Simulation summary

When Mn$_2$Ni$_5$P$_7$ [Cmc2$_1$] is calculated with DFT-PBE, the volume is 12.2 Å³/atom.
We ran DFT (r2SCAN) on Eu$_2$HgIn [Fm$\bar{3}$m] and found that its volume is 29.6 Å³/atom.
When ordered In$_{0.25}$Al$_{0.75}$N [Cm] (+3% axial strain in the [010] direction) is calculated with PET-MAD-S 1.6 (machine-learned potential), the volume is 11.8 Å³/atom.
We ran PBE+U on Mn3NF12 [Im-3m] and found that its volume is 14.0 Å³/atom.
When Pb$_2$CGe [Cm] is calculated with DFT-PBEsol, the volume is 24.2 Å³/atom.
When Ga$_4$N$_3$P [Imm2] is calculated with PET-OMat-S+D3(BJ) (machine-learned potential), the volume is 13.6 Å³/atom.
When Pd2SeS3 [Pc] (+1.6% biaxial strain in the (001) plane) is calculated with rev-vdW-DF2, the volume is 20.1 Å³/atom.
When WSi$_2$ (tungsten disilicide) [P6/mmm] is calculated with DFT-PBE, the volume is 14.1 Å³/atom. As measured, WSi2 (I4/mmm) has a volume of 13.48 Å³/atom (diffraction).
When LaYCo$_6$Sn$_4$ [P6/mmm] is calculated with vdW-DF2, the volume is 19.7 Å³/atom.
When MgCu$_3$O$_4$ [I4mm] is calculated with rev-vdW-DF2, the volume is 12.1 Å³/atom.
We ran DFT-PBE on Hf$_3$ZrTi$_2$N$_6$ [Pm] (-0.75% biaxial strain parallel to (001)) and found that its volume is 11.0 Å³/atom.
We ran DFT-PBE on TlSe (thallium monoselenide) [I4/mcm] and found that its volume is 28.6 Å³/atom.
When ZnSnO$_2$ [P4mm] is calculated with PBE+D3(BJ)+U, the volume is 16.6 Å³/atom.
When Ba$_2$LaTaO$_6$ [C2/m] is calculated with DFT-PBE, the volume is 16.6 Å³/atom.
We ran DFT-PBE on ScAlO$_3$ (scandium aluminate) [C2/m] (-1.5% biaxial strain parallel to (001)) and found that its volume is 10.5 Å³/atom. In the lab, unstrained ScAlO3 (Pnma) shows a volume of 9.30 Å³/atom (293 K, diffraction).
When CrWN$_2$ [P$\bar{6}$m2] is calculated with PET-OMat-S (machine-learned potential) (remark: not the ground state), the volume is 9.6 Å³/atom.
We ran DFT (r2SCAN) on beta-zirconium [Im$\bar{3}$m] and found that its volume is 23.0 Å³/atom. When it is measured, the volume is 23.72 Å³/atom (diffraction).
We ran DFT-PBE on GaAlNAs [R3m] (+0.5% uniaxial strain along [0001]) and found that its volume is 16.6 Å³/atom.
We ran DFT (LDA) on Sr$_2$CaZr$_3$O$_9$ [Cmmm] and found that its volume is 13.7 Å³/atom.
When LaYAl2O6 [P4/mmm] is calculated with DFT-PBEsol, the volume is 10.3 Å³/atom.
We ran DFT-PBEsol on Ba2BiNbO6 [P4/mmm] and found that its volume is 15.7 Å³/atom.
We ran vdW-DF-C09 on alpha-Ti [P63/mmc] and found that its volume is 16.8 Å³/atom. When it is measured, the volume is 17.64 Å³/atom (diffraction).
We ran DFT-PBEsol on Mg$_2$CuGeO$_4$ [Cm] and found that its volume is 10.3 Å³/atom.
We ran MACE-MPA-0 (machine-learned potential) on ScInGa$_2$O$_6$ [R3] (+0.75% biaxial strain parallel to (0001)) and found that its volume is 11.4 Å³/atom.
When AlAsO$_4$ (aluminium arsenate) [I$\bar{4}$] is calculated with DFT-PBE, the volume is 16.6 Å³/atom. Experiment gives AlAsO4 (P3121) a volume of 13.66 Å³/atom (diffraction).
We ran PET-MAD-S 1.6 (machine-learned potential) on NbC (niobium(IV) carbide) [P$\bar{6}$m2] and found that its volume is 11.7 Å³/atom. Measurements on NbC (Fm-3m) find a volume of 11.16 Å³/atom (diffraction).
When V$_6$PtSi [Pm$\bar{3}$] is calculated with PET-OMat-S (machine-learned potential), the volume is 13.4 Å³/atom.
When AlB2-type holmium diboride (-1% biaxial strain parallel to (0001)) is calculated with DFT-PBE, the volume is 11.7 Å³/atom. In the lab, unstrained HoB2 (P6/mmm) shows a volume of 11.85 Å³/atom (diffraction).
When YSc$_4$InN$_6$ [Amm2] (+1.2% biaxial strain parallel to (001)) is calculated with DFT-PBEsol, the volume is 14.1 Å³/atom.
When Ge2SiC [P-4m2] (-2% biaxial strain in the (100) plane) is calculated with LAK, the volume is 16.4 Å³/atom.
When GeSi3O8 [Immm] (-4.5% uniaxial strain along [010]) is calculated with rigid-ion Morse (force field), the volume is 8.4 Å³/atom.
When TiSiN$_2$O [P2$_1$] (+1.5% biaxial strain parallel to (001)) is calculated with DFT (r2SCAN), the volume is 14.3 Å³/atom.